cubic LaPdIn2 intermetallic (#225) | DFT-LDA | volume 21.9 Å³ per atom [experiment: LaPdIn2 (Cmcm): volume 23.24 Å³/atom (diffraction)]
orthorhombic Mn2FeSn3 intermetallic (#65) | r²SCAN (remark: doubtful) | shear modulus (Hill average) 48.53 GPa | Young's modulus (Hill average) 111.0 GPa | Poisson's ratio (Hill average) 0.144 | longitudinal speed of sound in a polycrystal 3.969 km/s | transverse speed of sound in a polycrystal 2.560 km/s | elastic Debye temperature 310.8 K